First-principles data

We ran r2SCAN on CaGdPt4 (F-43m) and found that its volume is 18.7 Å³ per atom.

Measurements on FeB (Pnma) find a volume of 8.23 Å³/atom (300 K, diffraction). When iron monoboride (No. 63) is calculated with r2SCAN+rVV10, the volume is 8.0 Å³ per atom.

We ran r2SCAN on Y2Zn15Ga2 (R-3m) and found that its volume is 15.7 Å³ per atom.

When Ca2Ni3O8 (No. 12) is calculated with r2SCAN+U, the volume is 11.0 Å³ per atom.

Measurements on HgS (F-43m) find a volume of 25.05 Å³/atom (diffraction). We ran B3LYP on beta-mercury sulfide and found that its volume is 27.5 Å³ per atom.

When Sc2Mo (I4/mmm) is calculated with PBEsol, the volume is 20.1 Å³ per atom.

We ran vdW-DF3-opt2 on CaBi2Te4 (No. 166) and found that its volume is 34.0 Å³ per atom.

We ran r2SCAN on Cu2MgSiTeS3 (Cm) and found that its volume is 20.6 Å³ per atom.

Measurements on Mn3O4 (I41/amd) find a volume of 11.16 Å³/atom (diffraction). When hausmannite (manganese(II,III) oxide) is calculated with r2SCANh, the volume is 11.1 Å³ per atom.

We ran r2SCAN on LaY2Ge4 (Immm) and found that its volume is 23.2 Å³ per atom.

When Cu2HgSiTe3Se (Cm) is calculated with r2SCAN, the volume is 26.6 Å³ per atom.

When Sr2Pb3O8 (C2/m) is calculated with r2SCAN, the volume is 16.4 Å³ per atom.

When Sc3SeS2 (Immm) is calculated with r2SCAN, the volume is 18.6 Å³ per atom.

In experiments on Ba(BF4)2 (C2/m), the volume is 12.61 Å³/atom (200 K, diffraction). We ran rev-vdW-DF2 on barium tetrafluoroborate (No. 12) and found that its volume is 12.8 Å³ per atom.

When HoAlO3 (Pnma) is measured, the volume is 10.17 Å³/atom (diffraction). When HoAlO3 (Pnma) is calculated with HSE06, the volume is 10.0 Å³ per atom.

When Lu2ZrO5 (No. 2) is calculated with r2SCAN, the volume is 13.1 Å³ per atom.

We ran r2SCAN on Ca2Pt7HgP3 (I-4m2) and found that its volume is 17.2 Å³ per atom.

We ran r2SCAN on La2SnTe (No. 141) and found that its volume is 35.3 Å³ per atom.

We ran r2SCAN on Cu3GaS4 (No. 121) and found that its volume is 17.9 Å³ per atom.

When HfZr3O (No. 2) is calculated with r2SCAN, the volume is 18.9 Å³ per atom.

When Hf3BN2 (No. 71) is calculated with r2SCAN, the volume is 12.3 Å³ per atom.

When Ho2InTe (Fm-3m) is calculated with r2SCAN+rVV10, the volume is 26.3 Å³ per atom.

We ran r2SCAN+U+rVV10 on NaCu(SO4)F (No. 15) and found that its volume is 11.3 Å³ per atom.

When Y2SnSe (I41/amd) is calculated with r2SCAN, the volume is 27.3 Å³ per atom.